Simulation summary

According to optPBE-vdW, tetragonal AgAs2Sc3Te2 (space group P-4m2) has a formation energy per atom of -0.80 eV/atom.
According to PBEsol, orthorhombic CoIn4 (space group Ibam) has a formation energy per atom of 0.00 eV/atom.
According to PBEsol, trigonal F6Li2Tc (space group P-3m1) has a formation energy per atom of -2.34 eV/atom.
According to rVV10, trigonal SSe7Sn3Ta (space group P3m1) has a formation energy per atom of -0.39 eV/atom.
According to r²SCAN, tetragonal Au3GaSr (space group P4/nmm) has a formation energy per atom of -0.61 eV/atom.
At the vdW-DF-cx level, HfZnBi (space group I4/mmm) (remark: doubtful: it includes the strain energy of another functional's geometry) shows a formation energy per atom of -0.17 eV/atom.
According to MACE-MPA-0 (machine-learned potential), MnRh5Cu2 (space group I4/mmm) has a formation energy per atom of -0.03 eV/atom.
According to MACE-MPA-0 (machine-learned potential), monoclinic Pb2SSnTe2 (space group C2/m) has a formation energy per atom of -0.40 eV/atom.
At the PET-OMAD-S+D3(BJ) (machine-learned potential) level, hexagonal ordered Ga0.5Al0.5Te (space group P-6m2) shows a formation energy per atom of -0.24 eV/atom.
According to LDA, orthorhombic CoCuNiW (space group Pmmm) has a formation energy per atom of 0.20 eV/atom.
At the MACE-MPA-0 (machine-learned potential) level, hexagonal MoN4V2Zr (space group P-6m2) shows a formation energy per atom of -0.86 eV/atom.
At the mBEEF level, MoTe2 (space group P-6m2) (remark: doubtful: it includes the strain energy of another functional's geometry) shows a formation energy per atom of -0.29 eV/atom. In the lab, MoTe2 (P21/m) shows a formation enthalpy of -84 kJ/mol (powder, 298.15 K, quoted from O'Hare and Hope).
At the SCAN level, cubic In2Rh (space group Fm-3m) (remark: doubtful: it includes the strain energy of another functional's geometry) shows a formation energy per atom of -0.38 eV/atom.
At the PBEsol level, monoclinic AsAu3KNa2P (space group Cm) (ordered Cm structure) shows a formation energy per atom of -0.41 eV/atom.
According to PBEsol, orthorhombic AlCo3RhTi3 (space group C2221) has a formation energy per atom of -0.58 eV/atom.
According to r²SCAN, monoclinic BiCoSbSn (space group Pm) (remark: doubtful: it includes the strain energy of another functional's geometry) has a formation energy per atom of 0.33 eV/atom.
At the SOGGA level, rhombohedral AgIO2Sr2 (space group R-3m) shows a formation energy per atom of -1.89 eV/atom.
According to mBEEF, orthorhombic BInPSb (space group Pmmm) (remark: doubtful: it includes the strain energy of another functional's geometry) has a formation energy per atom of 1.04 eV/atom.
According to PBEsol, orthorhombic Au2BiSn (space group Pmmn) has a formation energy per atom of -0.14 eV/atom.
At the PET-OMAD-S (machine-learned potential) level, triclinic Ge4Pt2Ta3Zr (space group P1) (P1-ordered, unlike-pair fraction 44%) shows a formation energy per atom of -0.48 eV/atom.
According to vdW-DF3-opt1, triclinic C34H54Te2 (space group P-1) (remark: doubtful: it includes the strain energy of another functional's geometry) has a formation energy per atom of -0.11 eV/atom.
According to TPSS, tetragonal LiO2Sb (space group P4/nmm) (remark: doubtful: it includes the strain energy of another functional's geometry) has a formation energy per atom of -1.52 eV/atom.
According to r²SCAN, tetragonal ordered SnS0.2Se0.8 (space group I4/m) has a formation energy per atom of -0.40 eV/atom.
According to MS-PBEl, hexagonal GaNb2Si (space group P63/mmc) (remark: doubtful: it includes the strain energy of another functional's geometry) has a formation energy per atom of -0.16 eV/atom.